* cubic As2 Mg4 O1 (Fd-3m, #227): DFT (r2SCAN) V/N 20 Å^3/atom
* trigonal Ge1 Sb2 Sn1 Te2 (P3m1, #156): r2SCAN+rVV10 V/N 30 Å^3/atom
* trigonal magnesium hexafluorosilicate (P312, #149): DFT (r2SCAN) V/N 10 Å^3/atom
* skutterudite Sn3Ir2S3 (R-3, #148): r2SCAN+rVV10 V/N 21 Å^3/atom
* monoclinic Cs2 Ge1 Te3 (C2/m, #12): hybrid DFT (HSE06) V/N 48 Å^3/atom
* monoclinic BaSn3S4 (barium tin sulfide) (Pm, #6): r2SCAN+rVV10 V/N 26 Å^3/atom
* Li2Ni6RhH9 (Immm): DFT (r2SCAN) V/N 7 Å^3/atom
* monoclinic WO3 (P21/c): r2SCAN+U V/N 13 Å^3/atom; vs experiment: volume 13.24 Å³/atom (diffraction)